Computed values

| Crystal | Space group | Case | Functional | Result | measured |
|---|---|---|---|---|---|
| B19 TiPt | Pmma, No. 51 | - | r2SCAN+SOC | near-Fermi-level density of states (DOS, window half-width ≈ 0.2 eV) 0.816 states/eV per atom; average v<sub>F</sub> 3.658 10⁵ m/s; isotropically averaged Drude plasma energy 4.682 eV; direction-averaged ρλ 9.633 10⁻¹⁶ Ω m² | - |
| L12 PdCu<sub>3</sub> | - | +1.6% biaxial strain parallel to (001) | DFT-PBEsol | mean atomic volume 12.3 Å3/atom | unstrained PdCu3 (Pm-3m): volume 12.56 Å³/atom (diffraction) |
| IrAu | Pm-3m, No. 221 | - | PET-OMAD-S (machine-learned potential) | mean atomic volume 15.5 Å3/atom | - |
| VTaCP | P-6m2 | - | DFT-r2SCAN | enthalpy of formation -0.08 eV atom⁻¹ | - |